Simulation summary

## MoAuK₂F₆ (space group P3̄m1, no. 164)
r2SCAN+U results
volume: 18.9 Å^3/atom

## ZnNa₂GeO₄ (space group Pc, no. 7)
hybrid DFT (HSE06) results
net spin moment: 0.00 μB/atom

## VCl3 (space group R-3)
DFT (PBE) results
density ρ: 2.31 g/cm³
signed distance to the hull of all other phases (positive above): -38 meV per atom
E_coh per atom: 3.72 eV per atom
density of states at the Fermi energy: 0.65 per eV per atom

## OsMn₃ (space group Immm, no. 71)
DFT (r2SCAN) results
density ρ: 10.68 g/cm³
E_coh per atom: 4.53 eV per atom
density of states at the Fermi energy: 0.39 per eV per atom

## Ba₂ZrO₆Te (space group R3, no. 146)
hybrid DFT (HSE06) results
net spin moment: 0.00 μB/atom

## ZnTi (space group P4/mmm, no. 123)
r2SCAN+rVV10 results
theoretical E_gap: 0.00 eV

## VMnFeAl (space group F-43m)
DFT (r2SCAN) results
density ρ: 5.88 g/cm³
signed distance to the hull of all other phases (positive above): 60 meV per atom
E_coh per atom: 4.29 eV per atom
density of states at the Fermi energy: 0.79 per eV per atom

## CsGa19Ge17Te18 (space group R3m)
r2SCAN+rVV10 results
net spin moment: 0.00 μB/atom

## GdBiMn2O6 (space group Pmc21)
DFT (r2SCAN) results
volume: 11.8 Å^3/atom

## PtZr₂ (space group I4/mcm, no. 140)
DFT (r2SCAN) results
heat of formation: -0.82 eV per atom

## SrMgBiSb (space group Pnma)
DFT (r2SCAN) results
net spin moment: 0.00 μB/atom

## BeSrSiO₄ (space group P6₃, no. 173)
DFT (r2SCAN) results
r2SCAN-calculated ε_inf: 2.80

## NaH (sodium hydride) (space group P6₃/mmc, no. 194)
DFT (r2SCAN) results
heat of formation: -0.25 eV per atom
experiment: NaH (NaCl type, Fm-3m): formation enthalpy = -56.6 kJ/mol (298 K)

## Be₁₆Sc₆Si₇ (space group P6̄, no. 174)
DFT (r2SCAN) results
density ρ: 2.75 g/cm³
signed distance to the hull of all other phases (positive above): 59 meV per atom
E_coh per atom: 4.41 eV per atom
density of states at the Fermi energy: 0.31 per eV per atom

## Al₂Sc₃N₄ (space group P3m1, no. 156)
DFT (r2SCAN) results
bulk modulus K: 167 GPa

## SnTlHg₄Sr₂ (space group P4/mmm, no. 123)
DFT (r2SCAN) results
volume: 27.4 Å^3/atom

## Ba5Al2Pb (space group I4/mcm), no spin
DFT (r2SCAN) results
theoretical E_gap: 0.00 eV

## W₂O₃Cl₄ (space group C2/m, no. 12)
hybrid DFT (HSE06) results
theoretical E_gap: 0.00 eV

## LuSb₃F₁₂ (space group Cm, no. 8)
hybrid DFT (HSE06) results
theoretical E_gap: 6.08 eV

## OsPS (space group P21/c)
hybrid DFT (HSE06) results
theoretical direct band gap: 2.06 eV

## Fe₄TiP₁₂ (space group Im3̄, no. 204)
DFT (r2SCAN) results
heat of formation: -0.36 eV per atom

## Bi₂PtPdLa₂ (space group I4̄2d, no. 122)
hybrid DFT (HSE06) results
heat of formation: -1.23 eV per atom

## Fe₃Ni₃O₈ (space group Imm2, no. 44)
r2SCAN+U results
site magnetic moment (max.): 3.94 μ_B
magnetisation μ_0M: 0.49 T
energy of the lowest non-ferromagnetic order relative to the ferromagnetic state: -159 meV per magnetic atom

## Lu₂LiNaO₄ (space group C2/c, no. 15)
hybrid DFT (HSE06) results
theoretical E_gap: 5.72 eV

## CaRbCl₂F (space group P4/mmm, no. 123)
DFT (r2SCAN) results
net spin moment: 0.00 μB/atom

## SrHf(BO3)2 (space group R-3)
hybrid DFT (HSE06) results
theoretical E_gap: 7.09 eV

## CsAgCl2 (space group P4/mbm)
DD-RSH-CAM with spin-orbit coupling results
theoretical E_gap: 5.22 eV
experiment: CsAgCl2 (Cmcm): optical gap = 4.17 eV (powder, UV-vis spectrum)

## LiNbF₆ (lithium hexafluoroniobate) (space group R3̄, no. 148)
DFT (r2SCAN) results
heat of formation: -3.38 eV per atom

## AgI (space group F-43m)
DFT (PBE) results
heat of formation: -0.27 eV per atom
experiment: formation enthalpy = -14.91 kcal/mol (zinc blende (γ))

## SrRu2Ge2 (space group I4/mmm)
DFT (r2SCAN) results
density ρ: 7.50 g/cm³
E_coh per atom: 4.98 eV per atom
density of states at the Fermi energy: 0.36 per eV per atom

## Cs₃ICl₂ (space group P4/mmm, no. 123)
DD-r2SCANH with spin-orbit coupling results
theoretical E_gap: 6.11 eV

## Os₂MgSi₂ (space group I4/mmm, no. 139)
DFT (r2SCAN) results
heat of formation: -0.32 eV per atom